Computed values

| Compound | Space group | System | experimental value | Theory | Remark | Volume [Å³/atom] |
|---|---|---|---|---|---|---|
| Cs3Fe2F7 | I4/mmm | - | - | PBE+U | - | 19 |
| tetragonal K2AgF4 (potassium tetrafluoroargentate(II)) | I4/mmm, No. 139 | (110) biaxial strain, ε = -1.5% | unstrained K2AgF4 (Cmce): volume = 17.95 Å³/atom (200 K, diffraction) | vdW-DF-C09 | - | 17 |
| trigonal GeO8Si2Sn | P3, No. 143 | - | - | DFT-PBE | - | 18 |
| Ti3CoNi4Si4 | Pm | - | - | PET-OMat-S (machine-learned potential) | - | 13 |
| ScGaTe2H2 | Pmm2 | - | - | DFT-PBEsol | - | 17 |
| rhombohedral AlGaO3 | R3c, No. 161 | - | - | MACE-MPA-0 (machine-learned potential) | - | 9 |
| monoclinic ordered Ta0.5Nb0.5C | C2/c, No. 15 | - | - | PET-OMAD-S (machine-learned potential) | - | 11 |
| ScCu6Al6 | Immm | - | - | PET-OMAD-S (machine-learned potential) | - | 14 |
| paraelectric LiNbO3 | R-3c | - | volume = 10.29 Å³/atom (diffraction) | SevenNet-l3i5 (machine-learned potential) | - | 11 |
| rhombohedral GeSb2SeTe3 | R3m, No. 160 | uniaxial strain ∥ [11-20]: -2.25% | - | rev-vdW-DF2 | - | 30 |
| trigonal Ag3Al7Co4 | P3m1, No. 156 | - | - | EAM (force field) | doubtful: it relaxed to a cell whose proportions differ from the given one's by over 8% | 15 |
| HfTe2 | P-3m1 | - | - | PBE+D3(BJ) | - | 29 |